Simulation summary

Within DFT (r2SCAN), Ti2Ge5C7 in R3m (-2.4% biaxial strain in the (0001) plane) (remark: without LO-TO splitting) is found to have a top optical phonon of 797 cm⁻¹. Experiment gives GaS (layered hexagonal, P63/mmc) a highest zone-centre phonon of 359 cm⁻¹ (Raman spectroscopy). Within rVV10, GaS in Fmm2 (remark: without LO-TO splitting) is found to have a top optical phonon of 343 cm⁻¹. Within EAM (force field), Ta3Pd2 in I4/mmm (+1% biaxial strain in the (001) plane) (remark: without LO-TO splitting) is found to have a top optical phonon of 156 cm⁻¹. Within PET-OMAD-S (machine-learned potential), ScMoN3 in Cmcm (cell parameters taken from YMoN3) (remark: without LO-TO splitting) is found to have a top optical phonon of 860 cm⁻¹. Within MACE-MPA-0 (machine-learned potential), GaGe2Sb in I-42d (at 1.5 GPa) (remark: without LO-TO splitting) is found to have a top optical phonon of 257 cm⁻¹. Within PET-OMAD-S (machine-learned potential), Sr2SbI in R-3m (remark: without LO-TO splitting) is found to have a top optical phonon of 131 cm⁻¹. SrMoF6 in I4/m (+2% uniaxial strain along [110], other dimensions held) was studied in DFT (PBEsol) (remark: without LO-TO splitting), where its top optical phonon equals 622 cm⁻¹. Within DFT (PBEsol), YScN2 in Pmmn (biaxially strained by +1.5% in the (001) plane, cell otherwise fixed) (remark: without LO-TO splitting) is found to have a top optical phonon of 562 cm⁻¹. Sr4O3 in P-43m was studied in DFT (r2SCAN) (remark: without LO-TO splitting), where its top optical phonon equals 359 cm⁻¹. Within DFT (PBEsol), TiMo2 in Cmcm (remark: without LO-TO splitting) is found to have a top optical phonon of 286 cm⁻¹. Within DFT (PBEsol), YGa4N5 in I4/m (remark: without LO-TO splitting) is found to have a top optical phonon of 673 cm⁻¹. Sr6SnSiNF in F-43m was studied in DFT (r2SCAN) (remark: without LO-TO splitting), where its top optical phonon equals 398 cm⁻¹. Within DFT (r2SCAN), Cd5ZnSe2Te4 in P3m1 (remark: without LO-TO splitting) is found to have a top optical phonon of 193 cm⁻¹. Ir6Zn3ZrAl2 in Immm (biaxially strained by +1.5% in the (100) plane, cell otherwise fixed) was studied in DFT (r2SCAN) (remark: without LO-TO splitting), where its top optical phonon equals 304 cm⁻¹. NaLi3B2F10 in C2/m (-0.5% biaxial strain in the (001) plane) was studied in PET-OMat-S (machine-learned potential) (remark: without LO-TO splitting), where its top optical phonon equals 1054 cm⁻¹. Within DFT (PBEsol), MoPt2-type VPt2 in Immm (biaxially strained by -2.25% in the (010) plane, cell otherwise fixed) (remark: without LO-TO splitting) is found to have a top optical phonon of 259 cm⁻¹. Within DFT (PBEsol), BeCd4Te5 in I-4 (at 2 GPa) (remark: without LO-TO splitting) is found to have a top optical phonon of 454 cm⁻¹. RuPt2Al4 in R-3m was studied in DFT (r2SCAN) (remark: without LO-TO splitting), where its top optical phonon equals 362 cm⁻¹. Hf5W in P4/mmm was studied in DFT (PBEsol) (remark: without LO-TO splitting), where its top optical phonon equals 150 cm⁻¹. Within DFT (PBEsol), ZrTi2Ag in P4/mmm (remark: without LO-TO splitting) is found to have a top optical phonon of 244 cm⁻¹. CdAs2 (cadmium diarsenide) in I4122 was studied in PET-OMat-S (machine-learned potential) (remark: without LO-TO splitting), where its top optical phonon equals 242 cm⁻¹. ordered GaP0.75As0.25 in R-3m (cell parameters taken from In4P3As) was studied in DFT (r2SCAN) (remark: without LO-TO splitting), where its top optical phonon equals 172 cm⁻¹. Experimentally, unstrained BiFeO3 (R3c) has a highest zone-centre phonon of 598.84 cm⁻¹ (E mode, highest Raman-active mode). rhombohedral BFO (ε_biax = -2% in the (10-10) plane) was studied in PET-OMat-S (machine-learned potential) (remark: without LO-TO splitting), where its top optical phonon equals 639 cm⁻¹. CdHg2In3Sb3Se3 in Cm (cell parameters taken from CdHg2In3Sb3S3) was studied in MACE-MPA-0 (machine-learned potential) (remark: without LO-TO splitting), where its top optical phonon equals 195 cm⁻¹.